First-principles data

formula, space group, system, theory, remark, result, lab value
InAlGaP3, Cm, -, DFT (LDA), -, reciprocal of the direction-averaged inverse hole effective mass 0.290 m0, -
Li4NCl, R-3m, -, DFT-PBEsol, without LO-TO splitting, highest optical phonon frequency at Γ 619 1/cm, -
GaPtMg₂, F-43m, at the lattice parameters of Li₂PtGa, DFT-r2SCAN, -, density of states within about 0.2 eV of the Fermi energy 0.228 states/eV per atom; Fermi velocity averaged over the Fermi surface 10.62 10⁵ m/s, -
Bi₄AsO₄Br, C2/m, (001) in-plane biaxial strain of -2%, DFT-PBE, -, elastic strain energy 6.663 meV/atom; average in-plane stress (σxx + σyy)/2 (tensile > 0) -2.543 GPa, -
rocksalt RbCl, -, -, GW (G₀W₀@PBE), -, calculated Eg^dir 7.785 eV, band gap 8.5 eV (NaCl structure)
CdSiO3, Cm, on the lattice of ZnSiO3, DFT-r2SCAN, -, average distance from each atom to its closest neighbor 1.780 Å; average first-shell bond length around the Cd site 2.155 Å, -
Al₂NiTa, I4/mmm, pressure: 1.5 GPa, optB88-vdW, -, density of states within about 0.2 eV of the Fermi energy 0.862 states/eV per atom; Fermi velocity averaged over the Fermi surface 2.588 10⁵ m/s, -
PbSi3C2Ge2, Cmm2, -, revPBE, -, density of states within about 0.2 eV of the Fermi energy 0.267 states/eV per atom, -
Ge2Al2S5, P-3m1, -, DFT (LDA), -, GH 22.08 GPa; Hill-averaged Young's modulus 57.92 GPa; single-crystal elastic constant C11 113.4 GPa; single-crystal elastic constant C12 58.70 GPa; single-crystal elastic constant C13 23.71 GPa; single-crystal elastic constant C33 60.55 GPa, -
ilmenite SnZnO₃, -, (10-10) in-plane biaxial strain of +0.5%, DFT-PBEsol, -, elastic strain energy 0.314 meV/atom; average in-plane stress (σxx + σyy)/2 (tensile > 0) 1.123 GPa, -
AgCo, P6₃/mmc, -, PET-OMat-S (machine-learned potential), -, B0 127 GPa, -
NiZrGe, Pnma, -, DFT-PBE, -, lattice parameter a 6.579 Å; lattice parameter b 3.892 Å; lattice parameter c 7.384 Å, "a = 6.553, b = 3.883, c = 7.36 Å (quoted from experiment, on the paper's own axes)"
CuPt-ordered In₀.₅Ga₀.₅Sb, -, (0001) in-plane biaxial strain of -2.4%, PET-OMat-S (machine-learned potential), -, lowest optical phonon frequency at Γ (imaginary shown as negative) 32.89 1/cm, -
A15 Nb₃Sb, -, under uniaxial strain of -1% in the [110] direction, RPBE, doubtful, density of states within about 0.2 eV of the Fermi energy 0.472 states/eV per atom, -
laffittite (HgAgAsS₃), -, "-4.5% biaxial strain parallel to (001), zero out-of-plane strain", LAK, -, CBM effective mass 0.79 m0, -
LaSbRu₂O₆, R32, -, DFT-PBE, -, magnetic moment per atom 0.20 Bohr magnetons per atom, -
Al₁₁Ta₂Ti₃, P4mm, under uniaxial strain of +3.6% in the [100] direction, DFT-PBE, -, calculated energy band gap 0.00 eV, -
Zr₂SrPbO₆, Amm2, -, DFT-r2SCAN, -, energy per atom referenced to the Cmmm structure 7.76 meV/atom, -
HfS₂, -, sheet, DFT-PBE, -, CBM depth below vacuum 5.11 eV, -
Sn₃In₃Au₂Ni₂, P3m1, (10-10) in-plane biaxial strain of +1.6%, SevenNet-l3i5 (machine-learned potential), -, elastic strain energy 2.588 meV/atom; average in-plane stress (σxx + σyy)/2 (tensile > 0) 1.201 GPa, -
Co₃NaRb₂F₁₂, C2/m, -, DFT-r2SCAN, -, magnetic moment per atom 0.22 Bohr magnetons per atom, -
BiTeCl, P63mc, "+1.6% biaxial strain in the (0001) plane, other dimensions held", LDA (VWN), -, calculated Eg^dir 1.050 eV, "unstrained BiTeCl (polar hexagonal layered, P63mc): band gap 0.7 eV (optical spectroscopy)"
ZrHf₂GeO₈, C2/m, -, DFT-PBE, -, atomic volume 10.9 A^3/atom, -
TiHfSrBaO₆, Pmm2, -, GW (G₀W₀@PBE), -, calculated Eg^dir 4.389 eV, -
ordered Hf₀.₇₅Zr₀.₂₅S₂, Pmm2, -, DFT-PBE, -, reciprocal of the direction-averaged inverse hole effective mass 0.395 m0, -
NiSiN₂, P3m1, [11-20]–[0001] shear strain: +3%, DFT-PBEsol, -, average distance from each atom to its closest neighbor 1.777 Å; shortest bond length from Si to its first coordination sphere 1.734 Å; maximum first-shell Si–neighbour separation r_max 1.786 Å, -
ordered W₀.₅Mo₀.₅S₂, P-6m2, -, PBE+D3(BJ), -, lowest optical phonon frequency at Γ (imaginary shown as negative) 33.67 1/cm; ε∞ (isotropic average) 12.16; mean long-wavelength refractive index 3.488, -
SnCu₂GeO₆, R3, -, DFT-PBEsol, -, lowest optical phonon frequency at Γ (imaginary shown as negative) 127.3 1/cm, -
CdSnSe₂, -, sheet, HSE06@PBE, -, calculated energy band gap 2.08 eV, -
ReMgSr₂Se₆, Fm-3m, -, DFT-PBE, -, ρ 5.496 g/cm3; average distance from each atom to its closest neighbor 2.715 Å; lattice parameter a 10.13 Å; average of the 2 shortest interatomic distances from the Se site 2.532 Å, -
Hf₃GeO₈, P-4m2, -, MACE-MPA-0 (machine-learned potential), -, formation energy -3.08 eV atom⁻¹, -
SnTiS₄, I-4, -, DFT-r2SCAN, -, single-crystal elastic constant C13 16.33 GPa; single-crystal elastic constant C33 36.48 GPa; single-crystal elastic constant C44 15.26 GPa, -